Formula, Space group, System, Theory, Remark, Result, expt.
PtPbBiO6, "P312, no. 149", under biaxial strain of +1.2% in the (0001) plane, HSE06, -, cell volume per atom 13.8 Å³ per atom, -
Na2TlInBr4, "P2/m, no. 10", [100] axis strained uniaxially by +1.5%, PBEsol, -, cell volume per atom 30.5 Å³ per atom, -
YTaGe, "P4/nmm, no. 129", -, HSE06, -, cell volume per atom 21.1 Å³ per atom, -
MgNbOsGa, "F-43m, no. 216", -, LAK, -, formation enthalpy -0.34 eV/atom, -
WTiSe3Te, "P3m1, no. 156", under biaxial strain of -4.5% in the (0001) plane, HSE06+D3(BJ), -, cell volume per atom 19.2 Å³ per atom, -
Hg3Zn2Se2Te3, "R3m, no. 160", -, PBEsol, -, formation enthalpy -0.26 eV/atom, -
BeZnPbTe3, "Cc, no. 9", -, DD-RSH-CAM+SOC, -, calculated VBM–CBM gap 1.17 eV, -
K2TiCl6, "P-3m1, no. 164", -, r2SCAN+SOC, -, formation enthalpy -2.07 eV/atom, K2TiCl6 (Fm-3m): formation enthalpy -1747 kJ/mol
NaAgAl2S4, "I-4, no. 82", "(001) biaxial strain, ε_∥ = +2%, ε_⊥ = 0", HISS, -, calculated VBM–CBM gap 4.03 eV, -
Na3AuO, "Pm-3m, no. 221", under biaxial strain of +3% in the (001) plane, PBEsol, -, cell volume per atom 19.8 Å³ per atom, -
InAl3BN5, "R3m, no. 160", -, r2SCAN+SOC, doubtful: it includes the strain energy of another functional's geometry, formation enthalpy -0.92 eV/atom, -
ScIn2AlN4, "Cmmm, no. 65", under an applied pressure of 1.5 GPa, PBEsol, -, wavenumber of the lowest-lying optical phonon at the Brillouin zone centre (negative if imaginary) 109.1 cm-1, -
BaZrV2O8, "P-3m1, no. 164", -, PBEsol, doubtful: two programs disagree under PBEsol, optical anisotropy Δn (n_e − n_o) -0.095, -
Ti2N, "Pnnm, no. 58", same cell size and shape as Zr2N, PBEsol, -, λ_e-ph 0.660; electronic mean free path ℓ at 300 K 1.947 nm, -
LiSrP, "P-6m2, no. 187", under biaxial strain of -1.2% in the (11-20) plane, LDA, -, wavenumber of the lowest-lying optical phonon at the Brillouin zone centre (negative if imaginary) 143.2 cm-1, -
Mg2C, "Fm-3m, no. 225", "(110) biaxial strain, ε_∥ = +2.25%, ε_⊥ = 0", r2SCAN, -, wavenumber of the lowest-lying optical phonon at the Brillouin zone centre (negative if imaginary) 351.9 cm-1; average electronic part of the relative permittivity 8.116; direction-averaged n(0) 2.849, -
Cd3Ga3Sb3Se2S, Cm, -, mBEEF, doubtful: it includes the strain energy of another functional's geometry, formation enthalpy -0.44 eV/atom, -
MgBeGe2As4, I-4, -, r2SCAN+rVV10+SOC, -, hole effective mass (harmonic mean over directions) 0.203 m_e, -
AuTlBr4, C2/m, -2.25% biaxial strain in the (010) plane, r2SCAN+rVV10, -, wavenumber of the lowest-lying optical phonon at the Brillouin zone centre (negative if imaginary) 41.71 cm-1, -
CdNiC2O6, "R-3, no. 148", under biaxial strain of -1% in the (0001) plane, PBEsol, without LO-TO splitting, highest Γ-point phonon frequency 1408 cm-1, -
Ca4AsSbO, I4mm, +0.8% biaxial strain in the (100) plane, LDA, without LO-TO splitting, highest Γ-point phonon frequency 408 cm-1, -
Sn5SiC6, "Cm, no. 8", -, r2SCAN, -, v_L (polycrystal) 6.090 km/s; polycrystalline shear wave velocity 3.574 km/s; Debye temperature from elastic constants 474.4 K, -
Sr2Ir, "Fm-3m, no. 225", -, PET-OMAD-S (machine-learned potential), without LO-TO splitting, highest Γ-point phonon frequency 135 cm-1, -
Sc2Se2Te, Immm, -, LDA, doubtful: the gap is so narrow that the bands may be inverted, average electron effective mass 0.38 m_e, -
Rb4AuHCl2, "P2/m, no. 10", same cell size and shape as Cs4AuHCl2, r2SCAN, without LO-TO splitting, highest Γ-point phonon frequency 330 cm-1, -
LiYSTe, "P3m1, no. 156", -, PBEsol, -, B_0 41 GPa, -
CaSeO4, "I4_1/amd, no. 141", -, vdW-DF-cx, doubtful: it includes the strain energy of another functional's geometry, formation enthalpy -1.77 eV/atom, CaSeO4 (phase not stated): formation enthalpy -265.25 kcal/mol (298 K)
Ba2Y2AgAuSe2Te4, "Amm2, no. 38", -, WC, -, hole effective mass (harmonic mean over directions) 0.284 m_e, -
Cr2GaC, "C2/m, no. 12", -, HSE06, doubtful, cell volume per atom 12.6 Å³ per atom, -
LaMg6Al2, P4/mmm, -, PET-OMat-S (machine-learned potential), -, arithmetic mean of the Voigt and Reuss shear moduli 25.15 GPa; E_VRH 63.15 GPa; stiffness matrix element C11 70.37 GPa; stiffness matrix element C12 27.86 GPa; stiffness matrix element C13 33.26 GPa; stiffness matrix element C33 58.62 GPa, -
rhombohedral As, -, -, r2SCAN+D3(BJ), -, cell volume per atom 21.6 Å³ per atom, "volume 21.30 Å³/atom (4 K, diffraction)"
LiCo2Si, Fm-3m, -, r2SCAN, -, crystallographic density D_x 6.418 g/cm³; average nearest-neighbor distance 2.342 Å; length of lattice vector a 5.409 Å; average distance from the Li site to its 8 nearest neighbors 2.342 Å, -